{"compound": "orthorhombic HgV₂O₆(310) surface", "space_group": "Pbcn, orthorhombic", "method": "r2SCAN+rVV10", "surface energy [J/m^2]": 0.7}
{"compound": "monoclinic BaIn₂O₄", "space_group": "P2₁/c, monoclinic", "system": "Cl interstitial", "method": "the study of a defect in DD-RSH-CAM (with r2SCAN's lattice and size correction)", "DD-RSH-CAM donor ionization energy [eV]": 2.47, "acceptor charge transition level (CTL) of the defect above EV in DD-RSH-CAM [eV]": 2.46, "min(ET − EV, EC − ET) for the deepest defect level in DD-RSH-CAM [eV]": 1.45}
{"compound": "Hf3ZrN3", "space_group": "I-43m", "method": "r²SCAN", "remark": "the magnetic order is undecided", "largest local moment [Bohr magnetons]": 0.12, "magnetization [T]": 0.06, "magnitude of the spin polarisation P at the Fermi energy [%]": 12}
{"compound": "monoclinic ZrTa₃N₆(101̄) surface", "space_group": "P2₁/m, monoclinic", "method": "r²SCAN", "surface energy [J/m^2]": 1.5}
{"compound": "β-HfNBr", "space_group": "R3̄m, rhombohedral", "method": "r2SCAN+rVV10", "ρ [g cm⁻³]": 8.23, "decomposition energy (negative if stable) [meV atom⁻¹]": -157, "atomization energy per atom [eV/atom]": 6.27}
{"compound": "tetragonal Mg₂ZrSn(104) surface", "space_group": "P4/nmm, tetragonal", "method": "r²SCAN", "workfunction [eV]": 4.0}
{"compound": "monoclinic SnTe₃", "space_group": "P2₁/m, monoclinic", "method": "r²SCAN", "net magnetization [μB/atom]": 0.0}
{"compound": "rhombohedral PdAu₆(101̄0) surface", "space_group": "R3̄m, rhombohedral", "method": "GGA-PBEsol", "workfunction [eV]": 5.2}
{"compound": "orthorhombic CuAsSe", "space_group": "Pbcn, orthorhombic", "method": "r²SCAN", "atomic volume [A^3/atom]": 21, "lab value": "volume = 21.29 Å³/atom (diffraction)"}
{"compound": "orthorhombic HfTiO₄", "space_group": "Cmmm, orthorhombic", "method": "HSE", "net magnetization [μB/atom]": 0.0}
{"compound": "tetragonal BaNd₂Sc₂O₇", "space_group": "P4₂/mnm, tetragonal", "method": "r2SCAN+rVV10", "remark": "4f moments left out", "net magnetization [μB/atom]": 0.0}
{"compound": "C14 FeBe₂(202̄1) surface", "method": "r²SCAN", "surface energy [J/m^2]": 2.9}
{"compound": "rhombohedral Na₂Ba₂Mg₁₅(101̄1) surface", "space_group": "R3̄m, rhombohedral", "system": "alt. termination", "method": "r2SCAN+rVV10", "surface energy [J/m^2]": 0.7}
{"compound": "tetragonal KAu₃Ge", "space_group": "P4/nmm, tetragonal", "method": "r²SCAN", "net magnetization [μB/atom]": 0.0}
{"compound": "monoclinic SnSi₂₉N₄₀", "space_group": "Pm, monoclinic", "method": "r²SCAN", "G [GPa]": 125, "Young modulus [GPa]": 321}
{"compound": "cubic LuRh₃B(310) surface", "space_group": "Pm3̄m, cubic", "method": "r²SCAN", "surface energy [J/m^2]": 2.4}
{"compound": "trigonal NiCuBi₂", "space_group": "P3̄m1, trigonal", "method": "r²SCAN", "atomic volume [A^3/atom]": 20}
{"compound": "tetragonal Co₂Pt₃(105) surface", "space_group": "I4/mmm, tetragonal", "method": "r²SCAN", "workfunction [eV]": 5.2}
{"compound": "Ti8Si", "space_group": "C2/m", "method": "GGA-PBEsol", "atomic volume [A^3/atom]": 16}
{"compound": "trigonal Bi₂Ge₂Te₅", "space_group": "P3m1, trigonal", "system": "nonmagnetic calculation", "method": "r2SCAN+D4", "atomic volume [A^3/atom]": 31}
{"compound": "orthorhombic ZrTiO₄", "space_group": "P2₁2₁2, orthorhombic", "method": "r²SCAN", "atomic volume [A^3/atom]": 11}
{"compound": "Hf3SiO8", "space_group": "P-43m", "method": "HSE", "theoretical smallest valence-to-conduction band separation at the same k-point [eV]": 6.07}
{"compound": "cubic ScNbRu₂", "space_group": "Fm3̄m, cubic", "method": "r²SCAN", "G [GPa]": 99, "Young modulus [GPa]": 256}
{"compound": "antiperovskite Ca₃BiN", "space_group": "Pm3̄m, cubic", "system": "nonmagnetic calculation", "method": "r2SCAN+rVV10", "theoretical electronic band gap [eV]": 0.7}
{"compound": "orthorhombic AcHf₂N₃(105) surface", "space_group": "Immm, orthorhombic", "method": "r²SCAN", "workfunction [eV]": 2.5}
{"compound": "cubic Sc₄In₃Al", "space_group": "Im3̄m, cubic", "method": "r²SCAN", "heat of formation [eV/atom]": -0.5}
{"compound": "monoclinic Gd₂Mo₃O₁₂(111̄) surface", "method": "r²SCAN", "remark": "about 0.7 eV less on a face of like energy", "semi-local DFT electron affinity (EA) [eV]": 5.13, "semilocal ionization energy [eV]": 8.76}
{"compound": "cubic Zr₄Co₇Ge₆(111) surface", "space_group": "Im3̄m, cubic", "method": "r²SCAN", "remark": "on the Co side of (111), with the saddle 0.31 eV below the gas", "energy barrier for dissociating gaseous H₂ on the surface (r²SCAN) [eV]": 0}
{"compound": "ZrSnO3", "space_group": "R-3", "system": "neutral Zr vacancy, Zr-rich", "method": "r²SCAN", "defect formation energy [eV]": 11.7}
{"compound": "FeB-type TiSi", "space_group": "Pnma", "system": "dilute Ir solute", "method": "r²SCAN", "solution energy of Ir [eV]": 0.11, "dissolution energy of iridium at saturation [eV]": 1.74, "Ir solute misfit volume ΔV [Å3]": 6.5}
{"compound": "orthorhombic ThSnGe", "space_group": "Cmcm, orthorhombic", "method": "r2SCAN+rVV10", "net magnetization [μB/atom]": 0.0}
{"compound": "rhombohedral Ag₂Zn(CO₃)₂", "space_group": "R3̄, rhombohedral", "method": "r2SCAN+rVV10", "G [GPa]": 22, "Young modulus [GPa]": 61}